Calculated properties

According to CHGNet 0.3.0 (machine-learned potential), rhombohedral GaAl3O6 (R-3) (+3% [0001] uniaxial strain) has a volume per atom of 9.9 Å³/atom.
According to PET-OMat-S (machine-learned potential), hexagonal MnNiP (P-62m) has a volume per atom of 11.3 Å³/atom.
According to DFT (PBEsol), tetragonal calcium titanium oxide (I4/mcm) (+2.4% (001) biaxial strain) has a volume per atom of 11.4 Å³/atom. In experiments on unstrained CaTiO3 (I4/mcm), the volume is 11.76 Å³/atom (298 K, diffraction).
At the DFT (PBEsol) level, monoclinic MgPdTe4 (P2_1/c) (-1% (010) biaxial strain) shows a volume per atom of 26.1 Å³/atom.
At the DFT (PBE) level, tetragonal Pr3CrCu2 (I4_1/amd) shows a volume per atom of 23.7 Å³/atom.
At the DFT (PBE) level, rhombohedral Sb2CS (R3m) shows a volume per atom of 21.0 Å³/atom.
According to rVV10, trigonal MoSTe (P3m1) has a volume per atom of 22.2 Å³/atom.
At the PET-MAD-S 1.6 (machine-learned potential) level, Li3Ag2F5 (Immm) (-0.8% biaxial strain in the (001) plane) shows a volume per atom of 10.5 Å³/atom.
At the PET-OMat-S (machine-learned potential) level, monoclinic TiNb2N3 (C2/m) (-2.4% (001) biaxial strain) shows a volume per atom of 10.4 Å³/atom.
According to DFT (PBEsol), tetragonal Hf3TiS8 (I-42m) has a volume per atom of 19.5 Å³/atom.
At the DFT (PBEsol) level, MnTe (Fm-3m) (remark: not the ground state) shows a volume per atom of 22.0 Å³/atom. In the lab, MnTe (P63/mmc) shows a volume of 25.70 Å³/atom (300 K, diffraction).
At the CHGNet 0.3.0 (machine-learned potential) level, baddeleyite-type titania (P2_1/c) (at 7.5 gigapascals) shows a volume per atom of 9.6 Å³/atom. In experiments on TiO2 (P21/c) at ambient pressure, the volume is 8.68 Å³/atom (diffraction).
According to DFT (r2SCAN), monoclinic Sn5Se4Te (C2/m) (at 0.5 gigapascals) has a volume per atom of 27.9 Å³/atom.
According to DFT (PBEsol), monoclinic InAl3PAs3 (Pm) (-1.6% [001] uniaxial strain) has a volume per atom of 23.3 Å³/atom.
According to PET-MAD-S 1.6 (machine-learned potential), trigonal YAl3N4 (P3m1) has a volume per atom of 12.2 Å³/atom.
According to PBE+D3(BJ), TaPtS2Se2 (P-3m1) (+0.5% biaxial strain in the (0001) plane) has a volume per atom of 19.8 Å³/atom.
According to DFT (PBE), GeSc2Se2Te2 (I-4m2) has a volume per atom of 26.5 Å³/atom.
According to AM05, 2H-indium(III) arsenide has a volume per atom of 28.4 Å³/atom. In experiments on InAs (F-43m), the volume is 27.79 Å³/atom (diffraction).
According to rev-vdW-DF2, CdI2-type hafnium disulphide has a volume per atom of 21.9 Å³/atom.
At the MACE-MPA-0 (machine-learned potential) level, monoclinic TaNbN2 (C2) shows a volume per atom of 10.9 Å³/atom.
According to DFT-LDA, rhombohedral NaInF4 (R-3m) has a volume per atom of 12.0 Å³/atom.
According to PBE+D3(BJ), trigonal ReMoSSe3 (P3m1) has a volume per atom of 18.6 Å³/atom.
At the DFT (PBE) level, Zn2SSe (R3m) shows a volume per atom of 22.0 Å³/atom.
According to PET-OMat-S (machine-learned potential), rhombohedral TlGeI3 (R3m) has a volume per atom of 46.4 Å³/atom.